DFT results

crystal; symmetry; case; theory; remark; result; experiment
K2SrThSe4; P2/m, monoclinic; substitutional Cl on the Se site (Cl_Se) (next to 3 K, 2 Sr and 1 Th), 1 in every 16 substituted; DFT-HSE06; doubtful: a hybrid seldom loses a moment, so this one has probably kept a false state from its start; "calculated maximum gap around the Fermi energy 2.808 eV; calculated energy separation between the highest filled and lowest empty states 0.000 eV; M_tot per cell 0.000 μ_B; maximum spin magnetic moment on a single atom 0.000 μ_B"; -
InGaAl3N5; Cm, monoclinic; -; DFT-HSE06; -; "calculated maximum gap around the Fermi energy 3.148 eV; calculated energy separation between the highest filled and lowest empty states 3.148 eV"; -
Zr2Pt3S5Se5; P3m1, trigonal; neutral Zr monovacancy (V_Zr) (next to 6 S), 45-atom simulation cell; HSE06+D3(BJ); -; "calculated maximum gap around the Fermi energy 0.326 eV; calculated energy separation between the highest filled and lowest empty states 0.000 eV"; -
Zn2Cr3GaSe8; R-3m, rhombohedral; -; DFT-r2SCAN; not the ground state; "calculated maximum gap around the Fermi energy 0.556 eV; calculated energy separation between the highest filled and lowest empty states 0.556 eV"; -
GaAl2P2As; I-4m2, tetragonal; substitutional Pb on the Al site (Pb_Al), x_Pb = 10%; DFT (LDA); -; "calculated maximum gap around the Fermi energy 1.024 eV; calculated energy separation between the highest filled and lowest empty states 0.000 eV"; -
CsLi2YBr6; P1, triclinic; neutral Br monovacancy (V_Br) (site 6 of 6), 30-atom simulation cell; DFT-HSE06; -; "calculated maximum gap around the Fermi energy 4.031 eV; calculated energy separation between the highest filled and lowest empty states 1.222 eV; M_tot per cell 1 μ_B; maximum spin magnetic moment on a single atom 0.158 μ_B"; -
MgCu2SiS3Se; Cm, monoclinic; -; DFT-HSE06; -; "calculated maximum gap around the Fermi energy 2.682 eV; calculated energy separation between the highest filled and lowest empty states 2.682 eV"; -
magnesium orthogermanate; I4_1/amd, tetragonal; substitutional Ti on the Mg site (Ti_Mg), 1 in every 8 substituted; DFT-HSE06; doubtful: the moment doesn't fit the electron count, so bands are partly filled on this k-mesh; "calculated maximum gap around the Fermi energy 3.938 eV; calculated energy separation between the highest filled and lowest empty states 0.000 eV; M_tot per cell 1.75 μ_B; maximum spin magnetic moment on a single atom 1.415 μ_B"; Mg2GeO4 (spinel, Fd-3m): optical gap 5.1 eV (film, spectroscopic ellipsometry)
strontium tungstate; C2/c, monoclinic; substitutional Ti on the W site (Ti_W), 1 in every 4 substituted; DFT-r2SCAN; -; "calculated maximum gap around the Fermi energy 3.798 eV; calculated energy separation between the highest filled and lowest empty states 0.639 eV"; -
spinel GeCu2O4; I4_1/amd, tetragonal; substitutional P on the Cu site (P_Cu), 1 in every 8 substituted; HSE12s; -; "calculated maximum gap around the Fermi energy 0.282 eV; calculated energy separation between the highest filled and lowest empty states 0.282 eV; M_tot per cell 0.000 μ_B; maximum spin magnetic moment on a single atom 0.837 μ_B"; -
delafossite copper indium oxide; -; substitutional Ge on the O site (Ge_O), 1 in every 26 substituted; DFT-HSE06; -; "calculated maximum gap around the Fermi energy 1.266 eV; calculated energy separation between the highest filled and lowest empty states 1.266 eV; M_tot per cell 2 μ_B; maximum spin magnetic moment on a single atom 0.308 μ_B"; -
Cd5ZnO6; C2/m, monoclinic; substitutional Bi on the Cd site (Bi_Cd) (site 2 of 3), x_Bi = 20%; DFT-HSE06; -; "calculated maximum gap around the Fermi energy 2.104 eV; calculated energy separation between the highest filled and lowest empty states 0.000 eV"; Cd5ZnO6 (alloy, Fm-3m): band gap 1.09 eV (film, ARPES)
keatite (SiO2); P43212; Se substituting for O (site 1 of 3), 1 in 24; r2SCAN+rVV10; -; "calculated maximum gap around the Fermi energy 4.606 eV; calculated energy separation between the highest filled and lowest empty states 4.606 eV"; undoped SiO2 (quartz, P3121): band gap 9.0 eV (approximate)
FrRbMnF6; F-43m, cubic; neutral Fr monovacancy (V_Fr), 36-atom simulation cell; DFT-HSE06; -; "calculated maximum gap around the Fermi energy 4.927 eV; calculated energy separation between the highest filled and lowest empty states 0.368 eV; M_tot per cell 11 μ_B; maximum spin magnetic moment on a single atom 2.775 μ_B"; -
GaVO4; Cmcm; Ge substituting for Ga, 1 in 6; DD-r2SCANH; -; "calculated maximum gap around the Fermi energy 3.772 eV; calculated energy separation between the highest filled and lowest empty states 0.000 eV; M_tot per cell 1 μ_B; maximum spin magnetic moment on a single atom 0.389 μ_B"; -
melilite-type strontium magnesium disilicate; -; substitutional Au on the Mg site (Au_Mg), 1 in every 4 substituted; DFT-HSE06; -; "calculated maximum gap around the Fermi energy 2.841 eV; calculated energy separation between the highest filled and lowest empty states 1.911 eV; M_tot per cell 1 μ_B; maximum spin magnetic moment on a single atom 0.402 μ_B"; undoped Sr2MgSi2O7 (P-421m): optical gap 7.0 eV (roughly, between 10 K and room temperature, from the excitation spectra of Eu²⁺)